Relaxed structures from a DFT study of Pd on Ta's site in LiTaO3 (R3c)

They can include metastable forms and reference structures, such as a clean host or a free molecule. Learned potentials proposed many of the starting structures, and made any amorphous part.

A periodic cell (Li16O48PdTa15, charge +3, net moment 4 μB), relaxed in DD-RSH-CAM with forces of up to 0.13 eV/Å left:
80
Lattice="5.1374 -8.8982 0 -5.1374 -8.8982 0 -5.1374 -2.9661 -9.201" pbc="T T T"
Li -5.129 -11.879 -9.186
Li -7.711 -7.464 -9.169
Ta -5.068 -14.815 -8.552
Ta -7.748 -10.392 -8.476
Ta -2.544 -10.398 -8.461
Ta -5.135 -5.913 -8.457
O -4.282 -19.476 -7.536
O -4.101 -16.063 -7.497
O -6.75 -15.044 -7.54
O -4.571 -13.273 -7.539
O -1.553 -11.761 -7.526
O -4.177 -10.608 -7.493
O -1.923 -8.889 -7.481
O -7.146 -8.829 -7.523
O -4.119 -7.234 -7.46
O -4.439 -4.361 -7.539
O -1.581 -15.006 -7.447
O -6.748 -11.635 -7.447
Li -5.057 -17.721 -7.007
Li -7.651 -13.346 -7.036
Li -2.671 -13.348 -6.982
Li -5.245 -8.913 -7.005
Pd 0.001 -11.874 -6.382
Ta -2.476 -7.3 -6.317
Ta -2.542 -16.317 -6.174
Ta -5.133 -11.851 -6.19
O -3.617 -17.569 -5.208
O -3.12 -14.75 -5.202
O -0.831 -13.206 -5.209
O -6.21 -13.106 -5.206
O -3.519 -12.152 -5.214
O -0.724 -10.486 -5.208
O -5.669 -10.283 -5.226
O -6.053 -7.682 -5.216
O -0.956 -7.708 -5.212
O -3.117 -5.886 -5.215
O -3.565 -3.039 -5.216
O -3.454 -8.792 -5.129
Li -2.577 -19.186 -4.582
Li -5.126 -14.819 -4.64
Li -5.029 -6.033 -4.575
Li -2.628 -10.529 -4.492
Ta -2.677 -13.376 -3.813
Ta -5.206 -8.914 -3.817
Ta 0.031 -8.807 -3.81
Ta -2.508 -4.526 -3.808
O 0.928 -13.568 -2.975
O -1.963 -11.805 -2.981
O 0.999 -10.203 -2.95
O -4.518 -7.363 -2.953
O -1.676 -18.013 -2.897
O -1.579 -14.618 -2.896
O -4.242 -13.563 -2.854
O -4.148 -10.185 -2.878
O -1.618 -9.127 -2.925
O 0.641 -7.349 -2.857
O -1.97 -2.932 -2.923
O -1.551 -5.778 -2.848
Li -0.031 -11.871 -2.34
Li -2.606 -7.461 -2.256
Li 2.591 -7.391 -2.224
Li -0.025 -2.936 -2.25
Ta -0.01 -14.825 -1.592
Ta -2.566 -10.383 -1.578
Ta 2.57 -10.392 -1.576
Ta -0.006 -5.942 -1.464
O -1.028 -16.117 -0.637
O -0.599 -13.301 -0.619
O -3.566 -11.668 -0.585
O 1.573 -11.706 -0.614
O -0.932 -10.616 -0.636
O 1.968 -8.881 -0.587
O -3.158 -8.844 -0.623
O -3.527 -6.172 -0.613
O 1.636 -6.165 -0.561
O -0.946 -1.746 -0.62
O -1.007 -7.235 -0.538
O -0.611 -4.416 -0.533
Li -2.551 -13.339 -0.098
Li -5.136 -8.902 -0.041

A periodic cell (Li16O48PdTa15, charge +3), relaxed in DD-RSH-CAM with forces of up to 0.16 eV/Å left:
80
Lattice="5.1374 -8.8982 0 -5.1374 -8.8982 0 -5.1374 -2.9661 -9.201" pbc="T T T"
Li -2.734 -16.363 -9.128
Li -5.045 -11.944 -9.148
Li -2.544 -7.423 -9.101
Ta -5.242 -6.144 -8.664
Ta -5.162 -14.813 -8.471
Ta -7.605 -10.408 -8.52
Ta -2.559 -10.376 -8.443
O -4.317 -19.444 -7.59
O -4.117 -16.064 -7.471
O -1.623 -15.071 -7.515
O -6.752 -15.045 -7.469
O -4.539 -13.27 -7.514
O -6.721 -11.673 -7.456
O -4.203 -10.598 -7.489
O -7.139 -8.877 -7.5
O -1.963 -8.813 -7.533
O -4.139 -7.185 -7.508
O -1.535 -11.606 -7.435
O -4.505 -4.484 -7.198
Li -2.588 -13.344 -7.058
Li -5.19 -17.638 -6.918
Li -5.116 -8.908 -6.805
Li -7.553 -13.375 -6.74
Ta -2.548 -16.302 -6.17
Ta -5.107 -11.846 -6.168
Pd 0.102 -11.619 -6.246
Ta -2.599 -7.422 -6.172
O -0.157 -13.489 -6.142
O -3.61 -17.578 -5.203
O -3.082 -14.714 -5.196
O -6.151 -13.128 -5.195
O -3.458 -12.129 -5.195
O -0.632 -10.391 -5.188
O -5.718 -10.337 -5.186
O -3.597 -8.691 -5.198
O -6.079 -7.656 -5.199
O -0.946 -7.706 -5.217
O -3.119 -5.875 -5.186
O -3.486 -3.005 -5.157
Li -5.233 -14.858 -4.935
Li -2.642 -10.403 -4.567
Li 2.579 -10.348 -4.553
Li -4.954 -6.123 -4.42
Ta -5.164 -8.909 -3.858
Ta -2.576 -4.42 -3.854
Ta 0.047 -8.847 -3.833
Ta -2.785 -13.358 -3.744
O -1.967 -11.831 -2.953
O -1.62 -18.03 -2.871
O -1.569 -14.566 -2.944
O 0.914 -13.572 -2.927
O -4.115 -10.177 -2.893
O 1.016 -10.151 -2.865
O -1.601 -9.144 -2.918
O -4.549 -7.349 -2.915
O 0.656 -7.331 -2.896
O -1.596 -5.734 -2.877
O -1.955 -2.909 -2.876
O -4.318 -13.48 -2.789
Li -5.203 -11.724 -2.413
Li -2.634 -7.429 -2.448
Li -0.023 -11.863 -2.324
Li -2.469 -16.327 -2.226
Ta -0.025 -14.797 -1.567
Ta -2.566 -10.386 -1.567
Ta -0.015 -6.027 -1.59
Ta 2.545 -10.39 -1.546
O -1.094 -16.087 -0.67
O -0.614 -13.288 -0.588
O -3.615 -11.658 -0.566
O 1.555 -11.672 -0.58
O -0.948 -10.611 -0.61
O -3.196 -8.886 -0.574
O 1.976 -8.861 -0.553
O -1.011 -7.3 -0.593
O 1.555 -6.138 -0.581
O -0.755 -4.507 -0.573
O -0.93 -1.717 -0.561
O -3.579 -6.208 -0.533
Li -5.168 -8.828 -0.274

A periodic cell (Li16O48PdTa15, charge +3, net moment 2 μB), relaxed in DD-RSH-CAM with forces of up to 0.12 eV/Å left:
80
Lattice="5.1374 -8.8982 0 -5.1374 -8.8982 0 -5.1374 -2.9661 -9.201" pbc="T T T"
Li -2.752 -16.346 -9.14
Li -5.086 -11.913 -9.138
Li -2.549 -7.427 -9.141
Ta -5.256 -6.185 -8.687
Ta -5.17 -14.805 -8.481
Ta -7.677 -10.374 -8.451
Ta -2.556 -10.369 -8.477
O -4.241 -19.297 -7.465
O -4.108 -16.044 -7.481
O -6.753 -15.058 -7.47
O -1.63 -15.037 -7.525
O -4.553 -13.261 -7.53
O -1.473 -11.641 -7.52
O -4.167 -10.611 -7.482
O -7.1 -8.827 -7.497
O -1.947 -8.833 -7.538
O -4.14 -7.207 -7.517
O -6.716 -11.644 -7.449
Li -2.64 -13.332 -7.113
Li -5.131 -17.599 -6.997
O -4.626 -4.571 -7.033
Li -5.133 -8.923 -6.82
Li -7.455 -13.362 -6.702
Pd 0.114 -11.693 -6.326
Ta -2.543 -16.287 -6.165
Ta -5.09 -11.839 -6.17
Ta -2.606 -7.452 -6.188
O -0.161 -13.727 -5.995
O -3.597 -17.538 -5.177
O -3.079 -14.694 -5.198
O -6.111 -13.142 -5.201
O -3.442 -12.116 -5.203
O -0.674 -10.407 -5.157
O -5.721 -10.337 -5.187
O -3.6 -8.711 -5.205
O -0.941 -7.765 -5.229
O -6.072 -7.651 -5.193
O -3.09 -5.91 -5.183
O -3.444 -3.111 -5.213
Li -5.233 -14.862 -4.936
Li -2.587 -19.271 -4.623
Li -2.678 -10.4 -4.498
Li -4.949 -6.173 -4.402
Ta -5.172 -8.908 -3.861
Ta -2.577 -4.394 -3.886
Ta 0.045 -8.808 -3.816
Ta -2.78 -13.343 -3.737
O -1.554 -14.55 -2.96
O -1.965 -11.803 -2.956
O -1.62 -18.027 -2.866
O 0.927 -13.573 -2.947
O -4.11 -10.172 -2.891
O 0.998 -10.174 -2.91
O -1.596 -9.102 -2.873
O -4.545 -7.359 -2.912
O 0.687 -7.321 -2.884
O -1.57 -5.73 -2.896
O -1.945 -2.904 -2.885
O -4.291 -13.474 -2.76
Li -5.196 -11.735 -2.432
Li -2.636 -7.386 -2.408
Li -0.036 -11.859 -2.308
Li -2.456 -16.306 -2.239
Ta -0.001 -14.784 -1.578
Ta 2.542 -10.393 -1.564
Ta -0.055 -6.048 -1.59
Ta -2.577 -10.344 -1.546
O -1.086 -16.076 -0.69
O -0.619 -13.276 -0.604
O 1.538 -11.667 -0.603
O -0.964 -10.599 -0.6
O 1.973 -8.864 -0.57
O -1.04 -7.284 -0.582
O -3.557 -6.176 -0.576
O 1.541 -6.146 -0.568
O -0.784 -4.509 -0.591
O -0.94 -1.729 -0.562
O -3.631 -11.641 -0.548
O -3.234 -8.88 -0.528
Li -0.076 -17.706 -0.292

A periodic cell (Li16O48PdTa15, charge +3, net moment 4 μB), relaxed in HSE06 with forces of up to 0.12 eV/Å left:
80
Lattice="5.1374 -8.8982 0 -5.1374 -8.8982 0 -5.1374 -2.9661 -9.201" pbc="T T T"
Li -5.125 -11.879 -9.181
Li -7.709 -7.464 -9.162
Ta -5.069 -14.819 -8.55
Ta -7.745 -10.393 -8.477
Ta -2.544 -10.397 -8.462
Ta -5.137 -5.916 -8.459
O -4.284 -19.466 -7.528
O -4.11 -16.083 -7.499
O -6.76 -15.031 -7.544
O -1.593 -14.994 -7.452
O -4.551 -13.273 -7.542
O -1.558 -11.769 -7.52
O -6.753 -11.652 -7.451
O -4.188 -10.596 -7.5
O -1.909 -8.887 -7.482
O -7.126 -8.826 -7.527
O -4.128 -7.254 -7.464
O -4.431 -4.364 -7.532
Li -5.065 -17.726 -6.994
Li -7.653 -13.345 -7.027
Li -2.663 -13.348 -6.971
Li -5.239 -8.915 -7
Pd 0.001 -11.874 -6.347
Ta -2.485 -7.304 -6.313
Ta -2.542 -16.319 -6.171
Ta -5.13 -11.853 -6.191
O -3.613 -17.589 -5.213
O -3.141 -14.75 -5.207
O -0.834 -13.217 -5.2
O -6.202 -13.124 -5.21
O -3.505 -12.136 -5.221
O -0.733 -10.479 -5.199
O -5.682 -10.278 -5.229
O -6.042 -7.665 -5.218
O -0.951 -7.697 -5.213
O -3.14 -5.883 -5.22
O -3.554 -3.033 -5.207
O -3.458 -8.789 -5.136
Li -2.576 -19.187 -4.572
Li -5.129 -14.822 -4.634
Li -5.031 -6.028 -4.569
Li -2.629 -10.517 -4.493
Ta -2.674 -13.374 -3.818
Ta -5.204 -8.912 -3.817
Ta 0.031 -8.813 -3.813
Ta -2.512 -4.523 -3.814
O 0.914 -13.553 -2.977
O -1.945 -11.8 -2.983
O 0.997 -10.224 -2.955
O -4.498 -7.359 -2.956
O -1.685 -18.001 -2.9
O -1.583 -14.634 -2.902
O -4.25 -13.551 -2.859
O -4.152 -10.2 -2.884
O -1.63 -9.114 -2.931
O 0.654 -7.347 -2.863
O -1.557 -5.79 -2.853
O -1.952 -2.926 -2.93
Li -0.03 -11.869 -2.336
Li -2.603 -7.459 -2.251
Li 2.59 -7.391 -2.216
Li -0.024 -2.935 -2.243
Ta -0.01 -14.829 -1.593
Ta -2.565 -10.384 -1.578
Ta 2.57 -10.394 -1.577
Ta -0.005 -5.941 -1.472
O -1.019 -16.135 -0.639
O -0.618 -13.299 -0.623
O -3.561 -11.682 -0.586
O 1.581 -11.722 -0.618
O -0.92 -10.602 -0.637
O 1.956 -8.878 -0.591
O -3.176 -8.842 -0.628
O -3.518 -6.16 -0.613
O 1.645 -6.151 -0.567
O -0.935 -1.731 -0.623
O -0.998 -7.25 -0.544
O -0.628 -4.412 -0.542
Li -2.551 -13.341 -0.095
Li -5.135 -8.903 -0.023

A periodic cell (Li16O48PdTa15, charge -5), relaxed in HSE06 with forces of up to 0.15 eV/Å left:
80
Lattice="5.1374 -8.8982 0 -5.1374 -8.8982 0 -5.1374 -2.9661 -9.201" pbc="T T T"
Li -7.654 -7.367 -9.178
Li 0.006 -11.856 -8.812
Ta -5.13 -14.842 -8.498
Ta -2.668 -10.389 -8.534
Ta -7.68 -10.294 -8.542
Ta -5.062 -5.988 -8.514
O -4.096 -19.514 -7.651
O -1.608 -11.573 -7.664
O -4.073 -16.086 -7.553
O -6.749 -15.13 -7.568
O -1.631 -15.099 -7.579
O -4.574 -13.27 -7.575
O -1.991 -8.848 -7.552
O -4.613 -4.473 -7.626
O -6.701 -11.64 -7.524
O -4.268 -10.565 -7.529
O -7.044 -8.814 -7.535
O -4.122 -7.281 -7.501
Li -1.343 -13.22 -6.935
Li -0.497 -10.003 -6.949
Li -5.156 -8.886 -6.871
Li -3.384 -3.387 -6.866
Ta -2.601 -16.235 -6.194
Ta -5.162 -11.944 -6.221
Ta -2.473 -7.396 -6.185
O -3.529 -17.614 -5.21
O -3.346 -14.863 -5.161
O -1.069 -13.856 -5.231
O -6.052 -13.213 -5.174
O -3.534 -12.081 -5.222
O -5.739 -10.355 -5.218
O -0.888 -9.963 -5.208
O -3.559 -8.696 -5.214
O -6.077 -7.698 -5.243
O -3.189 -5.9 -5.218
O -0.926 -7.455 -5.144
O -3.226 -3.062 -5.113
Pd -0.406 -11.959 -4.941
Li -2.627 -10.395 -4.69
Li -7.682 -10.308 -4.653
Li -4.998 -6.14 -4.634
Li 0.006 -5.889 -4.479
Ta -2.437 -13.325 -4.039
Ta 0.02 -8.927 -3.953
Ta -2.608 -4.38 -3.974
Ta -5.135 -8.927 -3.925
O -4.201 -13.552 -2.958
O -4.52 -7.359 -2.969
O -1.62 -18.005 -2.932
O 0.955 -13.56 -2.908
O -4.119 -10.195 -2.932
O 1.04 -10.195 -2.921
O 0.656 -7.353 -2.944
O -1.543 -5.759 -2.948
O -1.605 -14.633 -2.807
O -2.008 -11.843 -2.796
O -1.582 -9.075 -2.818
O -1.881 -2.95 -2.83
Li -0.023 -11.872 -2.266
Li 2.514 -7.361 -2.262
Li 0.039 -3.031 -2.281
Li -2.473 -7.376 -2.25
Ta 0.019 -5.881 -1.72
Ta -0.028 -14.846 -1.623
Ta -2.54 -10.358 -1.607
Ta 2.608 -10.401 -1.602
O 1.894 -8.828 -0.692
O -0.97 -7.234 -0.686
O -3.464 -6.104 -0.684
O 1.647 -6.101 -0.679
O -0.647 -4.395 -0.683
O -0.999 -16.111 -0.635
O -0.591 -13.282 -0.64
O -3.563 -11.706 -0.627
O 1.566 -11.674 -0.628
O -0.914 -10.597 -0.617
O -3.184 -8.844 -0.645
O -0.943 -1.686 -0.623
Li -2.527 -13.388 -0.01
Li -0.057 -8.88 -0.035

A periodic cell (Li16O48PdTa15, charge -5), relaxed in DD-RSH-CAM with forces of up to 0.16 eV/Å left:
80
Lattice="5.1374 -8.8982 0 -5.1374 -8.8982 0 -5.1374 -2.9661 -9.201" pbc="T T T"
Li -7.652 -7.359 -9.184
Li 0.006 -11.854 -8.819
Ta -5.13 -14.838 -8.51
Ta -2.664 -10.389 -8.535
Ta -7.68 -10.295 -8.546
Ta -5.06 -5.986 -8.516
O -4.087 -19.528 -7.662
O -1.593 -11.558 -7.673
O -4.048 -16.048 -7.559
O -6.729 -15.17 -7.572
O -1.604 -15.113 -7.566
O -4.621 -13.271 -7.575
O -4.63 -4.469 -7.638
O -6.699 -11.609 -7.511
O -4.252 -10.583 -7.525
O -2.01 -8.865 -7.533
O -7.063 -8.814 -7.535
O -4.111 -7.263 -7.5
Li -1.309 -13.212 -6.931
Li -0.487 -10.02 -6.936
Li -5.154 -8.884 -6.878
Li -3.409 -3.365 -6.86
Ta -2.598 -16.238 -6.193
Ta -5.165 -11.938 -6.223
Ta -2.476 -7.394 -6.181
O -3.533 -17.6 -5.205
O -3.341 -14.878 -5.154
O -1.088 -13.867 -5.221
O -6.05 -13.197 -5.166
O -3.541 -12.098 -5.222
O -5.725 -10.356 -5.215
O -0.867 -9.953 -5.186
O -3.565 -8.687 -5.213
O -6.083 -7.711 -5.243
O -3.179 -5.906 -5.209
O -0.94 -7.454 -5.135
O -3.223 -3.083 -5.1
Pd -0.44 -11.956 -4.957
Li -2.611 -10.381 -4.708
Li -7.682 -10.322 -4.663
Li -5.008 -6.143 -4.647
Li 0.005 -5.885 -4.476
Ta -2.447 -13.34 -4.042
Ta -2.603 -4.384 -3.969
Ta -5.134 -8.924 -3.926
Ta 0.02 -8.91 -3.946
O -4.199 -13.566 -2.952
O -4.54 -7.356 -2.975
O -1.61 -18.02 -2.933
O 0.963 -13.568 -2.91
O -4.113 -10.179 -2.934
O 1.04 -10.184 -2.931
O 0.645 -7.344 -2.934
O -1.531 -5.748 -2.94
O -1.601 -14.621 -2.803
O -2.026 -11.852 -2.799
O -1.573 -9.086 -2.815
O -1.896 -2.952 -2.828
Li -0.02 -11.883 -2.265
Li -2.465 -7.379 -2.254
Li 2.518 -7.353 -2.265
Li 0.033 -3.03 -2.289
Ta 0.019 -5.878 -1.71
Ta -0.028 -14.842 -1.628
Ta -2.54 -10.363 -1.615
Ta 2.605 -10.397 -1.608
O 1.908 -8.832 -0.692
O -0.976 -7.222 -0.682
O -3.474 -6.119 -0.685
O 1.639 -6.114 -0.673
O -0.633 -4.394 -0.677
O -1.007 -16.087 -0.637
O -0.577 -13.286 -0.643
O -3.57 -11.692 -0.631
O 1.556 -11.657 -0.637
O -0.927 -10.609 -0.623
O -3.157 -8.849 -0.646
O -0.962 -1.704 -0.625
Li -2.522 -13.394 -0.01
Li -0.063 -8.881 -0.044

A periodic cell (Li16O48PdTa15, charge -5), relaxed in r2SCAN with forces of up to 0.10 eV/Å left:
80
Lattice="5.1374 -8.8982 0 -5.1374 -8.8982 0 -5.1374 -2.9661 -9.201" pbc="T T T"
Li -7.66 -7.375 -9.169
Li 0.005 -11.855 -8.819
Ta -7.673 -10.3 -8.55
Ta -5.13 -14.841 -8.496
Ta -2.671 -10.384 -8.538
Ta -5.068 -5.989 -8.517
O -4.088 -19.517 -7.634
O -6.763 -15.094 -7.564
O -1.657 -15.089 -7.594
O -4.534 -13.274 -7.572
O -1.607 -11.561 -7.638
O -1.97 -8.829 -7.57
O -4.619 -4.476 -7.606
O -4.099 -16.12 -7.548
O -6.703 -11.669 -7.536
O -4.28 -10.546 -7.533
O -7.024 -8.818 -7.54
O -4.135 -7.296 -7.502
Li -1.371 -13.231 -6.952
Li -0.491 -9.971 -6.968
Li -5.156 -8.885 -6.855
Li -3.363 -3.395 -6.875
Ta -2.603 -16.241 -6.204
Ta -5.154 -11.943 -6.231
Ta -2.479 -7.391 -6.193
O -1.054 -13.861 -5.252
O -3.523 -17.628 -5.205
O -3.351 -14.858 -5.176
O -6.056 -13.219 -5.183
O -3.529 -12.067 -5.214
O -5.748 -10.359 -5.219
O -0.905 -9.962 -5.223
O -3.557 -8.702 -5.214
O -6.076 -7.694 -5.244
O -0.919 -7.45 -5.153
O -3.2 -5.897 -5.215
O -3.247 -3.051 -5.113
Pd -0.4 -11.946 -4.942
Li -2.639 -10.386 -4.666
Li -2.536 -19.205 -4.624
Li -4.996 -6.149 -4.609
Li 0.005 -5.886 -4.472
Ta -2.427 -13.327 -4.047
Ta 0.018 -8.932 -3.96
Ta -2.609 -4.379 -3.976
Ta -5.136 -8.928 -3.927
O -4.202 -13.541 -2.963
O -4.498 -7.362 -2.966
O 0.663 -7.353 -2.951
O -1.552 -5.764 -2.954
O -1.629 -17.992 -2.931
O 0.947 -13.551 -2.901
O -4.125 -10.216 -2.934
O 1.034 -10.209 -2.91
O -1.603 -14.653 -2.817
O -1.992 -11.849 -2.789
O -1.597 -9.067 -2.826
O -1.863 -2.944 -2.837
Li 2.52 -7.374 -2.258
Li 0.048 -3.019 -2.272
Li -0.014 -11.872 -2.25
Li -2.488 -7.374 -2.249
Ta 0.019 -5.881 -1.722
Ta -0.027 -14.848 -1.624
Ta -2.536 -10.357 -1.608
Ta 2.604 -10.403 -1.604
O 1.883 -8.828 -0.685
O -0.965 -7.246 -0.696
O -3.456 -6.094 -0.68
O 1.657 -6.091 -0.689
O -0.659 -4.393 -0.69
O -0.989 -16.134 -0.631
O -0.606 -13.283 -0.636
O -3.557 -11.718 -0.623
O 1.575 -11.693 -0.624
O -0.904 -10.585 -0.613
O -3.212 -8.846 -0.646
O -0.929 -1.663 -0.622
Li -2.529 -13.378 -0.001
Li -0.047 -8.882 -0.023

A periodic cell (Li16O48PdTa15, charge -2, atomic moments summing to 1 μB), relaxed in r2SCAN with forces of up to 0.23 eV/Å left:
80
Lattice="5.1374 -8.8982 0 -5.1374 -8.8982 0 -5.1374 -2.9661 -9.201" pbc="T T T"
Li -5.139 -11.823 -9.154
Li -7.675 -7.43 -9.154
Li -2.6 -7.43 -9.155
Li 0.025 -11.844 -9.088
Ta -5.14 -14.832 -8.491
Ta -7.71 -10.367 -8.496
Ta -2.548 -10.399 -8.481
Ta -5.137 -5.904 -8.477
O -4.212 -19.329 -7.632
O -4.138 -16.148 -7.495
O -6.781 -15.031 -7.488
O -1.636 -15.015 -7.487
O -4.49 -13.308 -7.493
O -6.719 -11.687 -7.492
O -1.592 -11.714 -7.507
O -4.223 -10.595 -7.515
O -1.93 -8.862 -7.503
O -7.031 -8.818 -7.535
O -4.131 -7.255 -7.518
O -4.446 -4.41 -7.535
Li -5.136 -8.895 -6.871
Li -0.013 -8.937 -6.853
Li -2.52 -13.328 -6.808
Li -2.598 -4.406 -6.848
Pd 0.01 -11.861 -6.281
Ta -2.577 -16.323 -6.181
Ta -5.138 -11.87 -6.187
Ta -2.575 -7.416 -6.184
O -3.564 -17.648 -5.215
O -3.254 -14.813 -5.201
O -6.15 -13.191 -5.215
O -3.507 -12.079 -5.204
O -5.784 -10.338 -5.209
O -3.577 -8.741 -5.211
O -6.068 -7.627 -5.205
O -0.927 -7.623 -5.215
O -3.219 -5.9 -5.208
O -1.029 -13.304 -5.056
O -0.658 -10.364 -5.099
O -3.511 -3.154 -5.105
Li -2.573 -10.413 -4.599
Li 2.549 -10.38 -4.609
Li -5.124 -5.951 -4.591
Li -0.017 -5.936 -4.522
Ta -2.536 -13.379 -3.892
Ta -5.145 -8.908 -3.855
Ta -0.02 -8.93 -3.906
Ta -2.588 -4.422 -3.905
Li -0.02 -11.881 -3.546
O -1.65 -18.01 -2.899
O -4.262 -13.557 -2.914
O 0.896 -13.568 -2.917
O -1.942 -11.813 -2.907
O -4.137 -10.216 -2.898
O 1.012 -10.222 -2.903
O -1.651 -9.089 -2.885
O -4.508 -7.37 -2.912
O 0.648 -7.375 -2.921
O -1.583 -5.776 -2.923
O -1.91 -2.934 -2.879
O -1.622 -14.696 -2.816
Li -2.573 -7.396 -2.243
Li 2.547 -7.433 -2.234
Li 0.013 -2.977 -2.242
Ta -0.014 -14.798 -1.572
Ta -2.527 -10.393 -1.575
Ta 2.542 -10.418 -1.575
Ta 0.004 -5.924 -1.607
O -3.467 -6.11 -0.663
O -0.994 -16.162 -0.599
O -3.561 -11.7 -0.606
O -3.202 -8.852 -0.623
O 1.923 -8.864 -0.607
O -0.994 -7.257 -0.639
O 1.637 -6.148 -0.601
O -0.639 -4.397 -0.607
O -0.926 -1.681 -0.609
O -0.667 -13.335 -0.533
O 1.607 -11.713 -0.537
O -0.933 -10.549 -0.539

A periodic cell (Li16O48PdTa15, charge -4, atomic moments summing to 1 μB), relaxed in r2SCAN:
80
Lattice="5.1374 -8.8982 0 -5.1374 -8.8982 0 -5.1374 -2.9661 -9.201" pbc="T T T"
Li -5.147 -11.806 -9.169
Li -2.616 -7.454 -9.175
Li -7.654 -7.432 -9.17
Li 0.023 -11.846 -8.958
Ta -5.142 -14.835 -8.486
Ta -2.562 -10.408 -8.475
Ta -7.714 -10.35 -8.509
Ta -5.125 -5.91 -8.479
O -4.223 -19.224 -7.746
O -4.351 -4.468 -7.651
O -1.694 -11.791 -7.632
O -4.148 -16.153 -7.489
O -6.78 -15.024 -7.482
O -1.635 -15.021 -7.475
O -4.486 -13.306 -7.494
O -6.727 -11.684 -7.464
O -4.246 -10.582 -7.516
O -1.927 -8.865 -7.483
O -7.022 -8.807 -7.538
O -4.128 -7.284 -7.518
Li -5.14 -8.895 -6.894
Li -2.456 -13.321 -6.78
Li -0.038 -9.013 -6.786
Li -2.65 -4.351 -6.795
Pd 0.016 -11.846 -6.275
Ta -2.59 -16.306 -6.181
Ta -5.149 -11.89 -6.19
Ta -2.561 -7.408 -6.18
O -3.561 -17.652 -5.216
O -3.295 -14.827 -5.199
O -6.101 -13.217 -5.192
O -3.497 -12.071 -5.207
O -5.774 -10.341 -5.2
O -3.574 -8.728 -5.196
O -6.078 -7.637 -5.196
O -0.927 -7.577 -5.199
O -3.22 -5.892 -5.212
O -0.751 -10.235 -5.061
O -3.359 -3.142 -5.062
O -1.074 -13.454 -5.045
Li -2.593 -10.408 -4.59
Li 2.556 -10.364 -4.596
Li -5.101 -5.983 -4.578
Li -0.017 -5.941 -4.465
Ta -2.526 -13.367 -3.906
Ta -5.149 -8.91 -3.863
Ta -0.032 -8.939 -3.898
Ta -2.589 -4.405 -3.89
Li -0.019 -11.88 -3.683
O -1.651 -18.019 -2.905
O -4.277 -13.551 -2.927
O 0.88 -13.558 -2.935
O -1.92 -11.784 -2.941
O 1.019 -10.252 -2.925
O -4.132 -10.21 -2.902
O -4.52 -7.362 -2.925
O 0.672 -7.353 -2.923
O -1.564 -5.816 -2.935
O -1.646 -14.684 -2.759
O -1.634 -9.047 -2.812
O -1.878 -2.961 -2.807
Li -2.566 -7.367 -2.222
Li 2.515 -7.423 -2.203
Li 0.029 -3.006 -2.205
Ta -0.026 -14.801 -1.568
Ta -2.524 -10.389 -1.575
Ta 2.541 -10.416 -1.568
Ta 0.005 -5.923 -1.635
O -3.551 -11.744 -0.667
O 1.883 -8.846 -0.666
O -0.988 -7.264 -0.652
O -3.431 -6.083 -0.735
O -0.987 -16.163 -0.602
O -3.209 -8.863 -0.615
O 1.639 -6.147 -0.616
O -0.643 -4.402 -0.625
O -0.935 -1.678 -0.605
O -0.667 -13.333 -0.522
O 1.603 -11.709 -0.521
O -0.936 -10.552 -0.522
